Formula, Symmetry, Case, experiment, Functional, Remark, Result
orthorhombic Cr4Tc2NiAl2B6, Cmmm, -, -, r²SCAN, -, theoretical density 6.72 g/cm³; E_compound − E_competing phases 7 meV atom⁻¹; atomization energy per atom 5.51 eV per atom; N(EF) 0.42 per eV per atom
orthorhombic ZnGeF4, Pnma, -, -, r²SCAN, -, volume 16.1 Å³/atom
BiPaO4, R-3m, -, -, HSE06, -, ΔEf -2.71 eV per atom
CsRb3CaCr3Br6Cl6, P1, -, -, HSE06, -, "theoretical smallest direct band-gap energy Eg,dir 2.94 eV"
Sr3Fe2B4C4AsP, Pcca, -, -, r²SCAN, -, highest magnetic moment on any atom 2.82 Bohr magnetons; Js 0.00 T; magnitude of the spin polarization at the Fermi level 0.00 %; energy gain of the FM state over the most stable alternative spin configuration -234 meV per magnetic atom
Ag2CuSbO4, P2/c, no spin, -, r2SCAN+rVV10, -, volume 13.5 Å³/atom
FeNi, Fd-3m, -, "FeNi (alloy, Fm-3m): ordered moment 2.6 μB (for Fe, neutron diffuse scattering); FeNi (fcc, Fm-3m): saturation magnetisation 1.6 T", PBEsol, -, highest magnetic moment on any atom 2.47 Bohr magnetons; Js 1.73 T; magnitude of the spin polarization at the Fermi level 69 %; energy gain of the FM state over the most stable alternative spin configuration 17 meV per magnetic atom
monoclinic Cu2W4O13, C2/m, -, -, HSE06, -, theoretical band-gap energy 1.63 eV
tetragonal MnCo4InAl2, I4/mmm, -, -, r²SCAN, -, theoretical density 7.56 g/cm³; E_compound − E_competing phases 151 meV atom⁻¹; atomization energy per atom 4.14 eV per atom; N(EF) 0.33 per eV per atom
monoclinic Bi2CrS4, C2/m, -, -, r2SCAN+rVV10, the magnetic order is undecided, total magnetic moment per atom 0.57 μ_B/atom
(110) cubic LiCuTe surface, F-43m, -, -, r2SCAN+rVV10, -, specific surface energy 0.41 J/m^2
monoclinic Cs2Mg3H8, C2/m, -, -, r²SCAN, -, incompressibility 25 GPa
(011) triclinic Fe2GeO5 surface, P-1, -, -, r²SCAN, -, specific surface energy 1.00 J/m^2
trigonal LaHfNbO5, P3, -, -, r²SCAN, -, theoretical density 7.14 g/cm³; E_compound − E_competing phases 129 meV atom⁻¹; atomization energy per atom 7.22 eV per atom
cubic ZrCoPd2, Fm-3m, -, -, r²SCAN, -, highest magnetic moment on any atom 2.18 Bohr magnetons; Js 0.00 T; magnitude of the spin polarization at the Fermi level 0.00 %; energy gain of the FM state over the most stable alternative spin configuration -41 meV per magnetic atom
ThUTc4, F-43m, -, -, r²SCAN, -, volume 18.6 Å³/atom
hexagonal Sc3ZrN, P6_3/mmc, -, -, r²SCAN, -, E_compound − E_competing phases 30 meV atom⁻¹; atomization energy per atom 5.37 eV per atom; N(EF) 0.66 per eV per atom
monoclinic GaMoO2, P2/m, -, -, r²SCAN, -, ΔEf -1.55 eV per atom
(001) tetragonal MnPd4H surface, P4/mmm, -, -, r²SCAN, -, specific surface energy 1.43 J/m^2
rhombohedral Cr2Os2O11, R-3m, -, -, r2SCAN+U+rVV10, -, theoretical density 5.54 g/cm³; E_compound − E_competing phases 168 meV atom⁻¹
monoclinic Rh2RuTe6, Cm, -, -, r2SCAN+rVV10, -, theoretical density 8.35 g/cm³; E_compound − E_competing phases 56 meV atom⁻¹; atomization energy per atom 4.11 eV per atom; N(EF) 0.30 per eV per atom
MnTiO3, R3c, -, "ordered moment 3.9 μB (for Mn, 2 K, neutron diffraction)", r2SCAN+U, -, highest magnetic moment on any atom 4.17 Bohr magnetons; Js 0.00 T; energy gain of the FM state over the most stable alternative spin configuration -21 meV per magnetic atom
triclinic Ga2O2(SeO3), P1, -, -, r2SCAN+rVV10, -, theoretical density 4.99 g/cm³; E_compound − E_competing phases 21 meV atom⁻¹; atomization energy per atom 4.49 eV per atom
orthorhombic MgB4O7, Ama2, -, -, G0W0 with the Bethe-Salpeter equation (from r2SCAN), -, theoretical G0W0+BSE optical gap 9.95 eV; lowest zero-momentum exciton energy EX (G0W0/BSE) 9.95 eV; theoretical Eb of the optical-gap exciton 0.73 eV
C3S2, Cmce, -, -, the RPA on formation and cohesion (on r2SCAN's orbitals), -, cohesive energy in the random-phase approximation 4.68 eV per atom; formation energy from exact exchange plus RPA correlation (EXX+RPA) 0.67 eV per atom
SnMoO5, P21/c, -, -, r2SCAN+rVV10, -, ΔEf -2.00 eV per atom
tetragonal RuTaO4, I4_1md, -, -, a test of r2SCAN's magnetic order (no splitting calculated), not an altermagnet, mean AM spin splitting at the HSE06 level 0.000 eV
hexagonal Zr2SBr2, P6_3/mmc, -, -, r2SCAN+D4, -, theoretical density 5.59 g/cm³; E_compound − E_competing phases -11 meV atom⁻¹
rhombohedral Sr8Mo6O21, R3, no spin, -, r²SCAN, -, ΔEf -2.63 eV per atom
Mn2CoAl, F-43m, (210) surface, -, r²SCAN, -, work function φ 4.19 eV
triclinic YScO2(O2), P-1, -, -, r²SCAN, -, theoretical density 4.69 g/cm³
tetragonal TlNi2Te2, I4/mmm, -, -, r²SCAN, -, incompressibility 40 GPa